Computed values

When the (110) surface of anatase TiO2 (I41/amd) (5.4 Å film) is calculated with PBE+U, the theoretical minimum vertical band gap is 3.196 eV. Experiment gives bulk TiO2 (anatase, I41/amd) a smallest direct gap of 3.5 eV.
We ran PBE on a two-dimensional crystal of SSeSn2 (Pmc2_1) (1-layer slab) and found that its theoretical minimum vertical band gap is 1.276 eV.
We ran HSE06@PBE on a two-dimensional crystal of orthorhombic germanium(II) sulfide (Pnma) (1-layer slab) and found that its theoretical minimum vertical band gap is 2.494 eV. In experiments on bulk GeS (Pnma), the smallest direct gap is 1.7 eV (single crystal, 20 K, photoreflectance).
We ran r2SCAN+rVV10 on a two-dimensional crystal of BrINbO (C2) (2L) and found that its theoretical minimum vertical band gap is 1.118 eV.
When Al3NP2 (P3m1) is calculated with HSE06, the theoretical minimum vertical band gap is 0.845 eV.
When a two-dimensional crystal of SSeW (R3m) (1-layer slab) is calculated with LDA, the theoretical minimum vertical band gap is 1.803 eV. Measurements on SSeW (alloy, P63/mmc) find an optical gap of 1.77 eV (1 layer, micro-photoluminescence peak).
We ran HSE06 on a film, in (11-20) orientation, of zinc monoselenide (about 8 Å thick, with tellurium in place of the outermost selenium) and found that its theoretical minimum vertical band gap is 3.103 eV.
We ran HSE06@PBE on Al2GaIn2P5 (010) (Cm) (8.0 Å thick film) and found that its theoretical minimum vertical band gap is 2.354 eV.
When bismuth tellurium chloride (P6_3mc) is calculated with r2SCAN+rVV10, the theoretical minimum vertical band gap is 1.516 eV. Measurements on BiTeCl (P63mc) find a band gap of 0.77 eV (an absorption edge that doping may raise slightly, at 5 K, by infrared transmission, on thin flakes).
When a film, in (11-20) orientation, of BaO2Sr (around 8 Å thick, {110} surface in the parent cubic setting, substitutional Ca on the outermost Ba sites) is calculated with r2SCAN, the theoretical minimum vertical band gap is 2.459 eV.
We ran PW91 on MgO2Zn (100) (Pmn2_1) (6.5 Å thick film) and found that its theoretical minimum vertical band gap is 2.423 eV. When MgO2Zn (alloy, P63mc) is measured, the band gap is 4.5 eV (film).
When the (001) surface of low cristobalite (silicon(IV) oxide) (7.1 Å thick film) is calculated with PBE0@PBE, the theoretical minimum vertical band gap is 6.232 eV. When bulk SiO2 (P42/mnm) is measured, the optical gap is 8.75 eV (single crystal, 290 K, optical absorption threshold).
When a sheet of rhombohedral GeSe (R3m) (1 layer) is calculated with PBEsol, the theoretical minimum vertical band gap is 2.467 eV. Experimentally, GeSe (Pnma) has a smallest direct gap of 1.52 eV (nanostructure, 4 layers, diffuse reflectance).
We ran HSEsol on the (110) surface of zinc-blende InP (F-43m) (10.4 Å film) and found that its theoretical minimum vertical band gap is 1.846 eV. When bulk InP (cubic (-43m), F-43m) is measured, the band gap is 1.35 eV.
When MgSe3Zn2 (010) (Imm2) (6.1 Å thick film) is calculated with PBEsol, the theoretical minimum vertical band gap is 2.200 eV.
When a (110) film of MgO (about 14 Å thick, with Zn for the outermost Mg) is calculated with PBE, the theoretical minimum vertical band gap is 1.290 eV.
We ran HSE06@PBE on HgPbTe2 (R3m) and found that its theoretical minimum vertical band gap is 1.198 eV.
When Ag4Br5Na (100) (C2/m) (12.0 Å thick film) is calculated with LDA, the theoretical minimum vertical band gap is 0.796 eV.
We ran RPBE on aluminium antimonide (110) (10.9 Å thick film) and found that its theoretical minimum vertical band gap is 1.195 eV. In experiments on AlSb (F-43m), the smallest direct gap is 2.22 eV (single crystal, 300 K, p-type, electroreflectance).
When Cd3MgO4 (010) (Cm) (7.1 Å thick film) is calculated with PBE, the theoretical minimum vertical band gap is 1.143 eV.
We ran HSEsol on a two-dimensional crystal of I2MgO6 (P3) (1-layer slab) and found that its theoretical minimum vertical band gap is 4.273 eV.
We ran HSE03 on the (111) surface of cubic diamond (carbon) (10.3-Å-thick slab passivated with hydrogen) and found that its theoretical minimum vertical band gap is 3.325 eV. Experimentally, bulk C (diamond, Fd-3m) has a smallest direct gap of 7.4 eV (300 K).
When a two-dimensional crystal of HO2Sc (Cmc2_1) (2L) is calculated with HSEsol, the theoretical minimum vertical band gap is 5.531 eV.
We ran PBEsol on Be2CdHgS4 (11-20) (P3m1) (9.3 Å thick film) and found that its theoretical minimum vertical band gap is 1.588 eV.